Within PBEsol, a (101) slab of CoSi4 (#139) (NSP calculation) is found to have a specific surface energy of 1.32 J/m^2.

Within the study of doping limits (r²SCAN, against HSE06's band edges), hexagonal tungsten disilicide is found to have an n-type pinning energy below the CBM of 0.361 eV and an EF − EV at the p-type doping limit of -2.07 eV.

Within r2SCAN, MgSiSb2 (#122) is found to have an ε∞ (r2SCAN) of 10.98.

Within r²SCAN+rVV10, K3Sc(PO4)2 (P-3m1) is found to have a cell volume per atom of 13.7 A^3/atom. Experimentally, K3Sc(PO4)2 (P-3) has a volume of 13.99 Å³/atom (293 K, diffraction).

AlSiS (#166) was studied in r2SCAN, where its magnetization M equals 0.00 μB/atom.

Within HSE06, MgHgSnSe4 (I-4) is found to have a theoretical bandgap energy of 1.70 eV.

Within r2SCAN, a (110) slab of Al24Ga7AsN32 (#8) is found to have a specific surface energy of 1.91 J/m^2.

Within r²SCAN+rVV10, a neutral Se vacancy in K2Pt3SnSe6 (P-3m1) is found to have a change in net magnetic moment per vacancy of 0.00 μ_B.

Within RPBE, a (201) slab of Sc4BSe3 (#65) is found to have a ΔE_O (RPBE) of -1.848 eV.

Zr2HfSi2 (#127) was studied in r²SCAN+rVV10, where its magnetization M equals 0.00 μB/atom.

Within HSE06, Y3Gd5O12 (#24) is found to have a theoretical bandgap energy of 5.30 eV.

A (210) slab of LiGeSbTe3 (#1) was studied in r2SCAN, where its specific surface energy equals 0.24 J/m^2.

A (100) slab of BeHg2Te3 (#36) was studied in r2SCAN, where its specific surface energy equals 0.13 J/m^2.

Within r2SCAN, a (211) slab of InBa3O (#221) is found to have a work function φ of 2.23 eV.

CaAl2Si2-type Mg2BaAs2 was studied in r²SCAN+rVV10, where its density ρ equals 4.17 g cm⁻³, its signed distance to the hull of all other phases (positive above) equals -127 meV atom⁻¹ and its crystal binding energy relative to isolated atoms equals 3.55 eV atom⁻¹.

VLiP2Se6 (#5) was studied in r²SCAN+rVV10, where its E_f equals -0.59 eV atom⁻¹.

Within r2SCAN, Al3CuAs2Se2 (#115) is found to have a cell volume per atom of 22.2 A^3/atom.

Within r2SCAN, Al3NiY3Ge2 (#189) is found to have a magnetization M of 0.00 μB/atom.

Within r2SCAN, vanadium diphosphide (#12) is found to have a magnetization M of 0.00 μB/atom.

Within r²SCAN+rVV10, SbAsS3 (#62) is found to have a magnetization M of 0.00 μB/atom.

WMg2O5 (#63) was studied in HSE06, where its theoretical bandgap energy equals 4.00 eV.

Within r²SCAN+rVV10, Sn4Pt2Li (#166) (NSP calculation) is found to have an E_f of -0.40 eV atom⁻¹.

Within r²SCAN+rVV10, alpha-germanium selenide is found to have an E_f of -0.21 eV atom⁻¹. As measured, GeSe (Pnma) has a formation enthalpy of -50.3 kJ/mol (298.15 K).

Within r2SCAN, Ti2NdLiO6 (#26) is found to have a cell volume per atom of 11.2 A^3/atom.